Computed values

Calculations on Nb2AsP [Imm2] with PW91 (remark: doubtful: it includes the strain energy of another functional's geometry) yield a formation energy of -0.82 eV/atom.
With r2SCAN, we obtain for B1 columbium carbide (remark: doubtful: it includes the strain energy of another functional's geometry) a formation energy of -0.70 eV/atom. Experiment gives it a formation enthalpy of -141 kJ/mol.
Calculations on orthorhombic PtCo2Ti3GeSi2 [Amm2, No. 38] with PET-OMat-S (machine-learned potential) yield a formation energy of -0.78 eV/atom.
With PET-OMat-S (machine-learned potential), we obtain for orthorhombic NiPtCu2Fe4 [Amm2, No. 38] a formation energy of 0.00 eV/atom.